Simulation summary

cubic perovskite BaTiO3, +1.5% biaxial (110) strain at constant perpendicular cell length; GW (G0W0@LDA); calculated smallest direct gap: 3.123 eV [experiment: unstrained BaTiO3 (Pm-3m): band gap = 3.41 eV (thermal gap from high-temperature equilibrium conductivity (above 600 C), conductivity minimum vs PO2)]
defect chalcopyrite HgGa2S4; GW (G0W0@PBE); calculated smallest direct gap: 2.686 eV [experiment: smallest direct gap = 2.84 eV]
Ba2InSbSe5 (space group Cmc21), +3% equibiaxial strain in (001); HSE06@PBE; calculated smallest direct gap: 1.822 eV
LiCaSb (space group P4/nmm), +1% biaxial strain in the (001) plane; PBEsol; calculated smallest direct gap: 0.804 eV
Ga5InN6 (space group P3m1), +0.5% biaxial strain in the (0001) plane; HSE06@PBE; calculated smallest direct gap: 1.950 eV
HfTiO4 (hafnium titanium oxide) (space group Pmn21), pressure: 20 GPa; HSEsol; calculated smallest direct gap: 4.215 eV
PbZn5S2Se4 (space group Cm); HSE06@PBE; calculated smallest direct gap: 2.589 eV
GeBi2Te4, sheet, +0.5% uniaxial strain in its plane, at right angles to a shortest lattice vector; PBEsol; calculated smallest direct gap: 0.540 eV
Mg2SnSiN4 (space group C2), +3.6% equibiaxial strain in (001); SCAN; calculated smallest direct gap: 2.341 eV
HgB2TiO6 (space group R-3), -0.75% equibiaxial strain in (0001); PBE; calculated smallest direct gap: 2.364 eV
Na5LiS6 (sodium lithium sulfide) (space group Amm2), -0.75% equibiaxial strain in (001); PBE; calculated smallest direct gap: 1.623 eV
PtS2, sheet, +1.2% biaxial strain in its plane; HSE06@PBE; calculated smallest direct gap: 2.610 eV
Mo2S3Se, two-dimensional structure; PBE; calculated smallest direct gap: 1.611 eV
Cd2GeSiO6 (space group R3), +0.8% uniaxial deformation along [0001]; r2SCAN; calculated smallest direct gap: 2.784 eV
Sn2ZrS6 (tin zirconium sulfide) (space group P-3m1); GW (G0W0@PBE); calculated smallest direct gap: 2.428 eV
SnSiO4 (space group Cmmm); TASK; calculated smallest direct gap: 3.923 eV
Hf2SSe3 (space group P3m1), +2.4% uniaxial strain along [11-20]; PBE+D3(BJ); calculated smallest direct gap: 1.069 eV [experiment: unstrained Hf2SSe3 (alloy, P-3m1): band gap = 1.35 eV (300 K, optical absorption edge)]
GaAlAs2 (gallium aluminum arsenide) (space group Cm), +1% equibiaxial strain in (001); PBE0@PBE; calculated smallest direct gap: 2.106 eV
InP (indium phosphide); HSE06; calculated smallest direct gap: 1.224 eV [experiment: band gap = 1.35 eV (cubic (-43m))]
ScTlTe2 (scandium thallium telluride) (space group I4/mcm); WC; calculated smallest direct gap: 0.947 eV
cubic PbTiO3, pressure: 8 GPa; HSE06; calculated smallest direct gap: 2.671 eV
YScBN3 (space group Imm2); PBEsol0; calculated smallest direct gap: 2.530 eV
B4N3As (space group Amm2), lattice fixed to that of B4N3P; r2SCAN+rVV10 (remark: doubtful: the gap is so narrow that the bands may be crossed or inverted); calculated smallest direct gap: 0.194 eV
HgCd2SSe2 (space group Imm2); PBE0@PBE; calculated smallest direct gap: 1.506 eV
Sc2Ge2Te5 (space group P-3m1), -3% biaxial (0001) strain at constant perpendicular cell length; B3LYP; calculated smallest direct gap: 1.525 eV
Mg4ZnCdO6 (magnesium zinc cadmium oxide) (space group Pm); PBEsol; calculated smallest direct gap: 2.421 eV
AgCuCl2 (space group R-3m), at 12 GPa; PBE; calculated smallest direct gap: 0.439 eV
Lu2ScAlO6 (lutetium scandium aluminum oxide) (space group P-6m2); LDA; calculated smallest direct gap: 2.994 eV
MgZn5O6 (magnesium zinc oxide) (space group P31m); HSE06@PBE; calculated smallest direct gap: 2.857 eV
CdF2 (cadmium fluoride) (space group P42/mnm); LDA; calculated smallest direct gap: 2.589 eV [experiment: CdF2 (Fm-3m): smallest direct gap = 8.4 eV]
B3Al2P3As2 (space group Imm2); HSE06; calculated smallest direct gap: 0.906 eV
anatase HfO2 (space group I41/amd), sheared by +1.2% between the [110] and [001] axes; HSE06@PBE; calculated smallest direct gap: 6.573 eV [experiment: unstrained HfO2 (monoclinic, P21/c): smallest direct gap = 5.61 eV (powder, 300 K, diffuse reflectance)]